Computed values

Q: What does PBE+D4 give for H2O (P42nm) (remark: doubtful: it includes the strain energy of another functional's geometry)?
A: The energy relative to the C2221 phase is 8.44 meV atom⁻¹.

Q: What does PET-OMat-S (machine-learned potential) give for IrPtCu6 (P-6m2)?
A: The compression modulus is 175 GPa.

Task: estimate the PW91 result for monoclinic Ga<sub>2</sub>AlAs<sub>3</sub> (Cm, no. 8).
Answer: reciprocal of the direction-averaged inverse hole effective mass 0.095 m_0

Task: estimate the PBE result for orthorhombic YIn<sub>2</sub>GaN<sub>4</sub> (Pmm2, no. 25).
Answer: formation energy from the elements -0.2 eV/atom

Q: What does MACE-MPA-0 (machine-learned potential) give for Ta2NbC3 (Immm)?
A: The cell volume per atom is 11 Å³/atom.

Task: estimate the SCAN result for SbVSe4 (P-6m2) (no spin) (remark: doubtful: it includes the strain energy of another functional's geometry).
Answer: energy relative to the ferromagnetically initialized configuration 266.3 meV per V atom

Task: estimate the RPBE result for monoclinic CoNi<sub>7</sub>Si<sub>3</sub>Ge (Pm, no. 6) (uniaxial [001] strain of +2.4%).
Answer: calculated VBM–CBM gap 0.0 eV

Task: estimate the r²SCAN result for tetragonal silver perrhenate (I4<sub>1</sub>/a, no. 88).
Answer: cell volume per atom 14 Å³/atom
Measurements on it find a volume of 14.18 Å³/atom (297 K, diffraction).

Q: What does r²SCAN give for tetragonal TiZrN<sub>2</sub> (P4/mmm, no. 123) (pressure: 8 GPa)?
A: The calculated VBM–CBM gap is 0.0 eV.

Q: What does PBE give for rhombohedral Cs<sub>4</sub>HgCdTe<sub>2</sub> (R-3m, no. 166) (biaxial ε<sub>∥</sub> = +1%, (0001) plane)?
A: The cell volume per atom is 48 Å³/atom.

Task: estimate the PBE+D3(BJ) result for monoclinic TaPtS<sub>4</sub> (P2/m, no. 10).
Answer: cell volume per atom 19 Å³/atom

Q: What does LDA give for orthorhombic Fe<sub>7</sub>Pt<sub>8</sub>Ni (Cmmm, no. 65)?
A: The N(E) within ~0.4 eV of E<sub>F</sub> is 1.007 states/eV per atom, the spin polarization near E<sub>F</sub> is -24.11 % and the highest spin moment of any atom is 2.816 μ_B.

Task: estimate the r²SCAN result for tetragonal Li<sub>2</sub>CdSiS<sub>4</sub> (I-4, no. 82).
Answer: minimum optical phonon frequency ω<sub>min</sub> at the Γ point (imaginary modes negative) 89.53 cm^-1

Q: What does PBEsol give for orthorhombic Fe<sub>3</sub>NiB<sub>2</sub> (Cmcm, no. 63) (biaxial ε<sub>∥</sub> = -1%, (001) plane)?
A: The cell volume per atom is 9 Å³/atom.

Task: estimate the rSCAN result for tetragonal HfSnSi<sub>2</sub>O<sub>8</sub> (I-4m2, no. 119) (remark: doubtful: it includes the strain energy of another functional's geometry).
Answer: formation energy from the elements -2.9 eV/atom

Task: estimate the PBE+D3(BJ) result for monoclinic HfPtSe<sub>2</sub>Te<sub>2</sub> (P2/m, no. 10).
Answer: formation energy from the elements -0.6 eV/atom

Task: estimate the PBE result for Ag (Fm-3m).
Answer: cell volume per atom 18 Å³/atom
Experimentally, it has a volume of 16.87 Å³/atom (diffraction).

Task: estimate the PBE result for tetragonal InNaSe (P4/mmm, no. 123).
Answer: second-order elastic constant C<sub>13</sub> -2.30 GPa, second-order elastic constant C<sub>33</sub> 93.62 GPa, second-order elastic constant C<sub>44</sub> 3.58 GPa, Hill-averaged Poisson ratio 0.275, aggregate compressional wave velocity V<sub>P</sub> 2.919 km s⁻¹ and polycrystalline shear wave velocity 1.625 km s⁻¹

Task: estimate the LDA result for tetragonal MnZnTe<sub>2</sub> (P-4m2, no. 115) (remark: not the ground state).
Answer: formation energy from the elements 0.0 eV/atom

Task: estimate the WC result for ZrTiSiN (R3m).
Answer: calculated VBM–CBM gap 0.0 eV

Task: estimate the vdW-DF-cx result for PtSTe (P3m1) (at 1 GPa).
Answer: cell volume per atom 20 Å³/atom

Q: What does r²SCAN give for tetragonal Na<sub>3</sub>NbO<sub>8</sub> (I-42m, no. 121) (remark: doubtful)?
A: The reciprocal of the direction-averaged inverse hole effective mass is 5.919 m_0.

Q: What does PBEsol give for beta-Ge3N4 (P63/m) (+2.4% biaxial strain in the (0001) plane)?
A: The calculated minimum direct band gap is 1.408 eV.

Task: estimate the PBEsol result for 4H-BaMnO3 (P63/mmc) (-3% biaxial strain in the (11-20) plane) (remark: not the ground state; doubtful).
Answer: strain-induced change in total energy 22.25 meV atom⁻¹

Q: What does PBE give for TlAlPAs (P3m1)?
A: The cell volume per atom is 26 Å³/atom.

Q: What does PET-OMat-S (machine-learned potential) give for rhombohedral Hf<sub>3</sub>Si<sub>3</sub>N<sub>8</sub> (R3, no. 146)?
A: The minimum optical phonon frequency ω<sub>min</sub> at the Γ point (imaginary modes negative) is 86.42 cm^-1.

Q: What does PET-OMat-S (machine-learned potential) give for orthorhombic PbZnSSe (Pmm2, no. 25)?
A: The minimum optical phonon frequency ω<sub>min</sub> at the Γ point (imaginary modes negative) is 49.46 cm^-1.

Q: What does rigid-ion Morse (force field) give for cubic Zr<sub>3</sub>GeO<sub>8</sub> (P-43m, no. 215) (remark: without LO-TO splitting)?
A: The highest optical phonon frequency at Γ is 901 cm^-1.

Q: What does MACE-MPA-0 (machine-learned potential) give for tetragonal Ta<sub>3</sub>NbRu<sub>4</sub> (I4/mmm, no. 139) (uniaxial [001] strain of +1.2%)?
A: The cell volume per atom is 16 Å³/atom.

Task: estimate the RPBE result for LaPd5 (P6/mmm) (on the lattice of LaCo5).
Answer: N(E) within ~0.2 eV of E<sub>F</sub> 0.625 states/eV per atom

Q: What does r²SCAN give for orthorhombic Ba<sub>2</sub>SrHfTi<sub>2</sub>O<sub>9</sub> (Cmmm, no. 65) (biaxially strained by +2% in the (001) plane, cell otherwise fixed)?
A: The mean biaxial stress (tension positive) is 7.664 GPa.

Q: What does PBEsol give for perovskite calcium titanate (Pnma, no. 62) (biaxially strained by +2% in the (001) plane, cell otherwise fixed)?
A: The strain-induced change in total energy is 11.33 meV atom⁻¹ and the mean biaxial stress (tension positive) is 8.004 GPa.